DFT results

rock-salt PbTe (space group Fm-3m)
functional: LDA
V/N: 32.1 Å³/atom
experiment: volume = 33.61 Å³/atom (298 K, diffraction)

gallium phosphide GaP (space group R$\bar{3}$m), (11$\bar{2}$0)-plane biaxial strain: +1%
functional: PBE
V/N: 21.3 Å³/atom
experiment: unstrained GaP (F-43m): volume = 20.24 Å³/atom (diffraction)